Within vdW-DF2, orthorhombic perovskite samarium ferrite is found to have a volume of 13 Å³/atom. Experimentally, SmFeO3 (Pnma) has a volume of 11.63 Å³/atom (diffraction).
Within HSE06, BaV2O6·H2O (space group P212121) is found to have an elastic constant C33 of 29.9 GPa, an elastic constant C44 of 11.8 GPa and an elastic constant C66 of 25.3 GPa.
Within r2SCAN, rock-salt calcium monoselenide (space group Fm-3m, cubic) (crystal structure from r2SCAN with D4 dispersion) (remark: of the electrons alone, at long wavelengths) is found to have a refractive index of 2.26 and a birefringence of 0.000. As measured, it has a refractive index of 2.274 (B1, at 589 nm).
B2 IrLu (space group Pm-3m, cubic) was studied in optB86b-vdW, where its spin moment of Ir equals 0.00 μB.
Within r2SCAN, cubic Laves phase Ir2La is found to have a cohesive energy of 6.84 eV per atom.
beryllium telluride (space group F-43m, cubic) was studied in rVV10, where its formation energy equals -0.3 eV/atom.
Heusler Pd2HfAl (space group Fm-3m) was studied in vdW-DF2, where its formation energy equals -0.7 eV/atom.
zircon-type ytterbium vanadate was studied in PBE+D3, where its volume equals 13 Å³/atom. In experiments on it, the volume is 12.87 Å³/atom (diffraction).